Simulation summary

InAl2N3 (space group Imm2), ε_biax = -0.5% in the (010) plane; GAM; strain-induced change in total energy: 0.770 meV per atom; half-trace of the in-plane stress tensor (compression negative): -1.767 GPa
LaBr2I (space group R-3m); r²SCAN (remark: doubtful: it includes the strain energy of another functional's geometry); E_form: -2.08 eV atom⁻¹
BaCoAsO6 (space group P312), on the lattice of BaRhAsO6; SOGGA; maximum local spin moment: 1.228 Bohr magnetons
ordered In0.5Al0.5P0.5Sb0.5 (space group P-4m2); SCAN; calculated E_gap: 0.40 eV
CsPdI3 (space group C2/m); v2-sregTM (remark: doubtful); electron band mass: 3.63 m₀
ordered In0.625Al0.375Sb (space group R3m); GGA-PBEsol (remark: without LO-TO splitting); highest Γ-point phonon frequency: 314 1/cm
Mg2NiN2 (space group C2/m), ε_biax = -1.5% in the (001) plane; PET-MAD-S 1.6 (machine-learned potential); strain-induced change in total energy: 4.359 meV per atom; half-trace of the in-plane stress tensor (compression negative): -4.038 GPa
ordered In0.5Al0.5P0.25Sb0.75 (space group R3m); GGA-PBEsol; elastic Debye temperature θD: 241.9 K
Cu2PS4 (space group I-42m); GGA-PBEsol; lowest zone-centre optic mode frequency (negative when imaginary): 96.98 1/cm
GdCuOSe (space group P4/nmm); HSEsol; volume per atom: 16.3 Å³/atom
ordered Cs0.5Na0.5I (space group P4/nmm); PET-MAD-S 1.6 (machine-learned potential) (remark: without LO-TO splitting); highest Γ-point phonon frequency: 186 1/cm
InGa3Te3S (space group P3m1), +1% biaxial strain in the (0001) plane; r2SCAN+D3(BJ); εzz (z normal to the (0001) plane): -0.609 %
Al2ScGaN4 (space group R3m); PET-OMAD-S+D3(BJ) (machine-learned potential) (remark: without LO-TO splitting); highest Γ-point phonon frequency: 777 1/cm
LaZnGa (space group P63/mmc); AM05; E_form: -0.52 eV atom⁻¹
ZnSiF6 (space group R-3); AM05; calculated E_gap: 5.88 eV
ordered Al0.5In0.5Sc (space group P4/mmm); GGA-PBEsol (remark: doubtful: differences from other cells or methods may come from unequal k-meshes, smearings or other settings; without LO-TO splitting); highest Γ-point phonon frequency: 280 1/cm
ordered Cd0.2Mg0.6Zn0.2S0.4Te0.6 (space group Cm), ε_biax = -2.4% in the (001) plane; GGA-PBEsol; strain-induced change in total energy: 5.882 meV per atom; half-trace of the in-plane stress tensor (compression negative): -1.422 GPa
Ta3Co2Cu (space group P-3m1); GGA-PBEsol; lowest zone-centre optic mode frequency (negative when imaginary): 80.80 1/cm
columbite TiO2, [010] axis strained uniaxially by -1.2%; GGA-PBEsol; static dielectric constant: 68.3 [observed: unstrained TiO2 (rutile, P42/mnm): static permittivity = 173 (single crystal, along the principal crystal axis)]
B2 CoFe (space group Pm-3m), -3% biaxial strain in the (111) plane; r²SCAN; volume per atom: 10.9 Å³/atom [observed: unstrained CoFe (Pm-3m): volume = 11.66 Å³/atom (diffraction)]
TiGeSi (space group Fdd2); PET-OMAD-S (machine-learned potential); E_form: -0.58 eV atom⁻¹
CuAgGa2Se4 (space group I-4); PET-OMAD-S (machine-learned potential); polycrystalline shear wave velocity: 1.944 km/s; elastic Debye temperature θD: 229.1 K
WPd2 (space group I4/mmm); SCAN; electronic DOS in a window of about ±0.2 eV centered on the Fermi energy: 0.617 states/eV per atom; avg. Fermi velocity vF: 2.000 10⁵ m/s
Ga3PN2 (space group Cmc21); HSE06; calculated E_gap: 2.90 eV